Simulation summary

Ta4GaAlC2 (P-6m2) / PET-OMAD-S (machine-learned potential) (remark: without LO-TO splitting) / highest-frequency Γ mode without LO–TO splitting: 680 cm-1
In2AlSb3(010) surface (Imm2), 13.5 Å film / r2SCAN / calculated E_g (direct): 1.161 eV
SrCaI4 (P2/m), substitutional Te impurity at the I site (TeI) (next to 1 Ca and 2 Sr), 1 in 16 / r2SCAN+D3(BJ) / substitution energy E_sub: 2.6 eV
stibnite Sb2S3 / rev-vdW-DF2 / calculated largest spacing between adjacent energy levels near the Fermi level: 1.209 eV / calculated highest occupied to lowest unoccupied eigenvalue gap: 1.209 eV [experimental value: band gap 1.7 eV (orthorhombic stibnite, single crystal, optical absorption)]
Ti3CuAl2(001) surface (P2/m), 20.5 Å film / vdW-DF3-opt2 / work function: 4.4 eV
Cd3SbBr3 (Pm-3m) / PBEsol / reflectance (589 nm): 29.60 % / real refractive index (589 nm): 2.876 / optical constant k at λ = 589 nm: 1.148 / real refractive index (193 nm): 1.430 / optical constant k at λ = 193 nm: 1.199
Rb2CuAuI2Br4 (Fmmm) / PBEsol / V/N: 33 Å³/atom
La6AgGa (I4/mmm), (100) surface, 5.3 Å film / PBEsol / density of states N(E) averaged over approximately E_F ± 0.2 eV: 1.582 states/eV per atom
MgPd5Ag4(101) surface (P4/mmm), 9.3 Å film / r2SCAN / surface energy σ: 1.5 J/m^2
Ba2InO3Cl(100) surface (P4/nmm), 10.5 Å film / HSE06 / IP: 5.3 eV
thortveitite-type Lu2Si2O7, substitutional Ba impurity at the Lu site (BaLu), 1 in 6 / vdW-DF-cx (remark: doubtful: the moment doesn't fit the electron count, so bands are partly filled on this k-mesh) / calculated largest spacing between adjacent energy levels near the Fermi level: 4.752 eV / calculated highest occupied to lowest unoccupied eigenvalue gap: 0.000 eV [experimental value: undoped Lu2Si2O7 (C2/m): optical gap 7.15 eV (10 K, exciton peak in synchrotron VUV luminescence excitation)]
YTi6Sn4 (R-3m) / PBEsol / density of states N(E) averaged over approximately E_F ± 0.4 eV: 1.202 states/eV per atom / VRH shear modulus G: 29.63 GPa / VRH-averaged elastic modulus E: 81.54 GPa / elastic stiffness coefficient c11: 172.6 GPa / elastic stiffness coefficient c12: 85.93 GPa / elastic stiffness coefficient c13: 57.29 GPa